Computed values

formula; symmetry; system; theory; remark; result; expt.
monoclinic C₁₂H₁₆CdN₂S₈; C2/m; -1.6% biaxial strain in the (010) plane; DFT (LDA); -; computed direct band gap 1.254 eV; -
orthorhombic ordered Sn₀.₁Ge₀.₁Si₀.₈; Imm2; -; DFT-r2SCAN; -; computed direct band gap 0.426 eV; -
hexagonal O₃Y₂; P3̄m1; -; GW (G0W0@HSE06); -; computed direct band gap 6.741 eV; O3Y2 (Ia-3): band gap 5.6 eV (approximate)
monoclinic Cu₂Se₄Tl₂Zr; C2/m; -1% biaxial strain in the (001) plane; DFT-HSE06; -; computed direct band gap 0.874 eV; -
monoclinic Al₂O₇Ti₂; C2/m; -; AM05+U; -; computed direct band gap 3.702 eV; -
orthorhombic C₂CuN₃; Pnma; +1% biaxial strain in the (001) plane; DFT-HSE06; doubtful: it relaxed to a cell whose proportions differ from the given one's by over 8%; "computed direct band gap 4.767 eV; strain energy -0.037 meV per atom; mean in-plane stress σ∥ (positive = tensile) -0.015 GPa"; -
trigonal IO₆SrTl; P312; -; DFT-r2SCAN; -; computed direct band gap 2.243 eV; -
rhombohedral Be₃CdS₃Te; R3m; -; HSEsol; -; computed direct band gap 2.164 eV; -
orthorhombic C₁₆H₈Te₃; P2₁2₁2₁; -; PBE0-1/3; -; computed direct band gap 4.012 eV; -
rhombohedral As₂CdCs₄; R3̄m; -; evGW@r2SCAN; -; computed direct band gap 1.986 eV; -
monoclinic C₆N₆O₃; P2₁/c; at 2 GPa; TASK; -; computed direct band gap 4.196 eV; -
cubic HfO₃Sr; Pm3̄m; -; DFT-HSE06; -; computed direct band gap 5.683 eV; HfO3Sr (Pnma): band gap 6.1 eV (film, spectroscopic ellipsometry)